DFT results

Q: What does DFT (PBE) give for an orthorhombic Si2CGe(110) slab [No. 31] (film thickness 12.7 Å)?
A: The mean NN distance is 2.012 Å, the film thickness (nucleus to nucleus) is 11.05 Å and the shortest interatomic distance is 1.816 Å.

Q: What does PBEsol+U give for orthorhombic WMoO4 [No. 65]?
A: The D(E) averaged from about 0.2 eV below to about 0.2 eV above EF is 0.289 states/eV per atom.

Task: estimate the DFT (PBEsol) result for an orthorhombic Fe5CoNi2(010) slab [No. 35] (film thickness 3.8 Å).
Answer: total magnetic moment per atom 2.08 μB per atom

Task: estimate the PET-OMAD-S (machine-learned potential) result for monoclinic Mo3Ag2 [No. 12].
Answer: GH 49.18 GPa, Young's modulus (Voigt–Reuss–Hill average) 136.9 GPa, polycrystalline Poisson's ratio ν (Hill average) 0.392, longitudinal wave speed cL in a polycrystal 5.081 km s⁻¹, transverse elastic wave velocity in the polycrystal 2.145 km s⁻¹ and Debye characteristic temperature from elastic data 288.7 K

Q: What does r2SCAN+D3(BJ) give for a sheet of PdPtSTe [R3m] (1 layer)?
A: The mean NN distance is 2.460 Å, the distance between the outermost atomic planes is 3.777 Å and the lattice parameter a is 3.788 Å.

Q: What does r2SCAN meta-GGA give for substitutional F on the O site in cubic SrPd3O4 [No. 223] (1/16 substitution)?
A: The D(E) averaged from about 0.4 eV below to about 0.4 eV above EF is 0.204 states/eV per atom.

When CsPbI3 (Pnma) is measured, the volume is 44.39 Å³/atom (293 K, diffraction).
Task: estimate the DFT (PBEsol) result for α-cesium lead iodide.
Answer: volume per atom 49.1 A^3/atom

Task: estimate the DFT (PBE) result for substitutional Na on the Ba site in rhombohedral Ba2MgB6O12 [No. 148] (1/4 substitution) (remark: doubtful: the moment doesn't fit the electron count, so bands are partly filled on this k-mesh).
Answer: net spin magnetization integrated over the cell 0.769 Bohr magnetons and maximum local spin moment 0.164 Bohr magnetons

Task: estimate the SevenNet-l3i5 (machine-learned potential) result for TiMoSi2 [Pmn21].
Answer: volume per atom 14.6 A^3/atom

Task: estimate the HSE06@PBE result for MgGa2O4 [R3m].
Answer: calculated band gap 4.25 eV

Task: estimate the MACE-MPA-0 (machine-learned potential) result for substitutional Ca on the Y site in monoclinic YSc2N3 [No. 12] (1/5 substitution).
Answer: substitution energy 1.92 eV

Task: estimate the PET-OMat-S (machine-learned potential) result for cubic MnCo3 [No. 221].
Answer: enthalpy of formation 0.04 eV atom⁻¹

Q: What does DFT (PBE) give for the (100) facet of orthorhombic Sr2CuO3 (distrontium cuprate) [No. 71] (film thickness 3.6 Å)?
A: The D(E) averaged from about 0.2 eV below to about 0.2 eV above EF is 0.469 states/eV per atom.

Task: estimate the MS2 result for monoclinic Cs2TeSe4 [No. 12].
Answer: calculated band gap 1.21 eV

Q: What does DFT (PBE) give for monoclinic Al2PAs [No. 8]?
A: The shortest interatomic distance is 2.379 Å.

Task: estimate the rigid-ion Morse (force field) result for monoclinic SnSiO4 [No. 4] (remark: doubtful: it relaxed to a cell whose proportions differ from the given one's by over 8%).
Answer: volume per atom 14.5 A^3/atom